r²SCAN gives B2 MgAg (Pm-3m) a mean atomic volume of 18.0 A^3/atom. Experiment gives it a volume of 18.00 Å³/atom (diffraction).

HSE06@PBE predicts that beta-Ge3N4 has a calculated minimum vertical band gap of 3.600 eV.

GGA-PBEsol predicts that SrAl2TiO6 (P4/mmm) has a calculated minimum vertical band gap of 0.879 eV.

GGA-PBEsol gives Mg4SnSiO8 (I-4) a ρ_calc of 3.530 g/cm^3, a mean nearest-neighbour (NN) spacing of 1.840 angstrom, a unit cell dimension a of 7.179 angstrom, a length of lattice vector c of 6.790 angstrom and an average of the 4 shortest interatomic distances from the Mg site of 1.975 angstrom.

GGA-PBEsol gives NbCo4Ni3Si4 (Pm) a mean atomic volume of 11.2 A^3/atom.

MACE-MPA-0 (machine-learned potential) predicts that Sc2NbSbO8 (Cm) (remark: without LO-TO splitting) has a top zone-centre optical mode of 835 cm^-1.

r²SCAN gives a two-dimensional crystal of VSe2 an electronic density of states near the Fermi level (within about 0.2 eV) of 0.443 states/eV per atom, a spin polarization near the Fermi level of 77.96 % and a largest atomic spin magnetic moment of 1.280 Bohr magnetons.

HSE06@PBE gives sphalerite ZnSe (-1.2% [110] uniaxial strain) a calculated minimum vertical band gap of 2.334 eV. In the lab, unstrained ZnSe (F-43m) shows a band gap of 2.7 eV (bulk).